First-principles data

Within SevenNet-l3i5 (machine-learned potential), ZrHfGe2O8 in Cm, no. 8 (remark: without LO-TO splitting) is found to have a highest phonon wavenumber at q = 0 (without LO–TO splitting) of 840 cm⁻¹. HgCdSe2 in P-4m2, no. 115 ((001)-plane biaxial strain: -4.5%) was studied in GGA-PBEsol (remark: without LO-TO splitting), where its highest phonon wavenumber at q = 0 (without LO–TO splitting) equals 181 cm⁻¹. Within PET-OMAD-S (machine-learned potential), rock-salt yttrium monoselenide in Fm-3m, no. 225 (remark: without LO-TO splitting) is found to have a highest phonon wavenumber at q = 0 (without LO–TO splitting) of 208 cm⁻¹. Ti2Ta in P3m1 was studied in EAM (force field) (remark: without LO-TO splitting), where its highest phonon wavenumber at q = 0 (without LO–TO splitting) equals 264 cm⁻¹. Within GGA-PBE, halite (sodium chloride) (remark: doubtful; without LO-TO splitting) is found to have a highest phonon wavenumber at q = 0 (without LO–TO splitting) of 162 cm⁻¹. As measured, NaCl (Fm-3m) has a highest zone-centre phonon of 164 cm⁻¹ (film, far-infrared transmission). wurtzite InSb in P63mc was studied in PBEsol+D3(BJ) (remark: without LO-TO splitting), where its highest phonon wavenumber at q = 0 (without LO–TO splitting) equals 189 cm⁻¹. As measured, InSb (zinc blende, F-43m) has a highest zone-centre phonon of 180 cm⁻¹ (Raman spectroscopy). Al2Mo in Fm-3m, no. 225 was studied in GGA-PBE (remark: without LO-TO splitting), where its highest phonon wavenumber at q = 0 (without LO–TO splitting) equals 271 cm⁻¹. Within GGA-PBE, half-Heusler MgNiBi in F-43m (at 2 GPa) (remark: without LO-TO splitting) is found to have a highest phonon wavenumber at q = 0 (without LO–TO splitting) of 227 cm⁻¹. Within MACE-MPA-0 (machine-learned potential), InGaAlAs3 in P3m1 (remark: without LO-TO splitting) is found to have a highest phonon wavenumber at q = 0 (without LO–TO splitting) of 334 cm⁻¹. Within GGA-PBEsol, Cu3Sb2 in Pn-3m, no. 224 (remark: without LO-TO splitting) is found to have a highest phonon wavenumber at q = 0 (without LO–TO splitting) of 217 cm⁻¹. Within GGA-PBEsol, SnZnSe2 in Pm, no. 6 (remark: without LO-TO splitting) is found to have a highest phonon wavenumber at q = 0 (without LO–TO splitting) of 210 cm⁻¹. wurtzite GaSb in P63mc was studied in PBE+D3 (remark: without LO-TO splitting), where its highest phonon wavenumber at q = 0 (without LO–TO splitting) equals 230 cm⁻¹. In experiments on GaSb (zinc blende, F-43m), the highest zone-centre phonon is 225.6 cm⁻¹ (Raman scattering). Bi2Th in P4/nmm, no. 129 (at p = 4 GPa) was studied in PET-OMat-S (machine-learned potential) (remark: without LO-TO splitting), where its highest phonon wavenumber at q = 0 (without LO–TO splitting) equals 121 cm⁻¹. Al2BiYO6 in I-42m, no. 121 was studied in GGA-PBE (remark: without LO-TO splitting), where its highest phonon wavenumber at q = 0 (without LO–TO splitting) equals 732 cm⁻¹. Within PET-OMat-S (machine-learned potential), HfZrSi4 in F222, no. 22 (remark: without LO-TO splitting) is found to have a highest phonon wavenumber at q = 0 (without LO–TO splitting) of 353 cm⁻¹. Al2YLuO6 in P4/mmm, no. 123 was studied in MACE-MPA-0 (machine-learned potential) (remark: without LO-TO splitting), where its highest phonon wavenumber at q = 0 (without LO–TO splitting) equals 807 cm⁻¹. Within MACE-MPA-0+D3(BJ) (machine-learned potential), lanthanum lutetium oxide in C2/m, no. 12 (remark: without LO-TO splitting) is found to have a highest phonon wavenumber at q = 0 (without LO–TO splitting) of 547 cm⁻¹. Within GGA-PBE, InScO3 in R3c (remark: without LO-TO splitting) is found to have a highest phonon wavenumber at q = 0 (without LO–TO splitting) of 606 cm⁻¹. Within PBE+D3, As2Se3 in R-3m (remark: without LO-TO splitting) is found to have a highest phonon wavenumber at q = 0 (without LO–TO splitting) of 251 cm⁻¹. Within vdW-DF-cx, ScCd2 in P6/mmm (at 3 GPa) (remark: without LO-TO splitting) is found to have a highest phonon wavenumber at q = 0 (without LO–TO splitting) of 186 cm⁻¹. Within GGA-PBE, anti-CdI2-type Ti2O in P-3m1 (remark: without LO-TO splitting) is found to have a highest phonon wavenumber at q = 0 (without LO–TO splitting) of 479 cm⁻¹. Within Stillinger-Weber (force field), HgZnS2 in P63mc (+0.8% uniaxial strain along [11-20]) (remark: without LO-TO splitting) is found to have a highest phonon wavenumber at q = 0 (without LO–TO splitting) of 449 cm⁻¹. antiperovskite Ca3PbO in Pm-3m was studied in GGA-PBEsol (remark: without LO-TO splitting), where its highest phonon wavenumber at q = 0 (without LO–TO splitting) equals 288 cm⁻¹. Within PET-OMat-S+D3(BJ) (machine-learned potential), Be2SbI in P3m1 (remark: without LO-TO splitting) is found to have a highest phonon wavenumber at q = 0 (without LO–TO splitting) of 551 cm⁻¹. TaNbBi2 in Imm2 was studied in PET-MAD-S 1.6 (machine-learned potential) (remark: without LO-TO splitting), where its highest phonon wavenumber at q = 0 (without LO–TO splitting) equals 230 cm⁻¹. titanium dioxide in P42/nmc, no. 137 (lattice parameters set to HfO2 values) was studied in LDA (remark: without LO-TO splitting), where its highest phonon wavenumber at q = 0 (without LO–TO splitting) equals 589 cm⁻¹. In experiments on unstrained TiO2 (rutile, P42/mnm), the highest zone-centre phonon is 826 cm⁻¹ (Raman). Within GGA-PBEsol, Tl2BrCl in P4/mmm (remark: without LO-TO splitting) is found to have a highest phonon wavenumber at q = 0 (without LO–TO splitting) of 77 cm⁻¹. wurtzite gallium nitride (sheared by +1.5% between the [1-100] and [0001] axes) was studied in PET-OMat-S (machine-learned potential) (remark: without LO-TO splitting), where its highest phonon wavenumber at q = 0 (without LO–TO splitting) equals 665 cm⁻¹. In experiments on unstrained GaN (P63mc), the highest zone-centre phonon is 692 cm⁻¹ (300 K, inelastic x-ray scattering). Within GGA-PBEsol, Mg3SbBi in P3m1, no. 156 (remark: without LO-TO splitting) is found to have a highest phonon wavenumber at q = 0 (without LO–TO splitting) of 240 cm⁻¹. Within MACE-MPA-0 (machine-learned potential), BaCa2P2 in Cmc21 (remark: without LO-TO splitting) is found to have a highest phonon wavenumber at q = 0 (without LO–TO splitting) of 279 cm⁻¹. Within GGA-PBE, Zn2SSe in P-4m2 (+2.4% uniaxial strain along [001], other dimensions held) (remark: without LO-TO splitting) is found to have a highest phonon wavenumber at q = 0 (without LO–TO splitting) of 262 cm⁻¹. Within GGA-PBEsol, delafossite CuRhO2 in R-3m (+0.75% shear strain between [0001] and [1-100]) (remark: without LO-TO splitting) is found to have a highest phonon wavenumber at q = 0 (without LO–TO splitting) of 688 cm⁻¹.